crystal  space group  system  functional  result  measured
3R-ZrCl2  R3m  -  DFT (r2SCAN)  formation energy -1.96 eV/atom  ZrCl2 (phase not stated): formation enthalpy -120 kcal/mol (single crystal, 298.15 K)
Bi$_3$Mg$_6$As  Ia$\bar{3}$  -  DFT (r2SCAN)  density 4.83 g/cm³; energy above competing phases 25 meV/atom; cohesive energy 2.41 eV/atom  -
TaScO$_3$S  C2/m  -  r²SCAN+rVV10  formation energy -2.97 eV/atom  -
SnMnBi$_2$S$_6$  Pc  -  r²SCAN+rVV10  largest atomic moment 4.21 μB; magnetisation 0.00 T; lead of parallel spins over the best other order -33 meV per magnetic atom  -
Pd$_5$NiTe  P4/mmm  double counting: fixed, bands: pbesol, kelvin: 600  PBEsol+DMFT at 600 K with a fixed double counting  magnetic ions' share of the states at the poorer edge of the gap by DMFT, taken as 0 if there is no gap or a wide band sets it 0.00 %  -
VO$_2$ (vanadium dioxide)  C2/c  -  r²SCAN+U  volume 10.1 Å³/atom  VO2 (P21/c): volume 9.84 Å³/atom (diffraction)
Fe$_4$Y$_3$B$_4$H$_2$  I4/mmm  -  DFT (r2SCAN)  net magnetic moment 0.00 μB/atom  -
In$_2$PtRh$_3$Sb$_2$  P2/m  -  DFT (r2SCAN)  calculated band gap 0.00 eV  -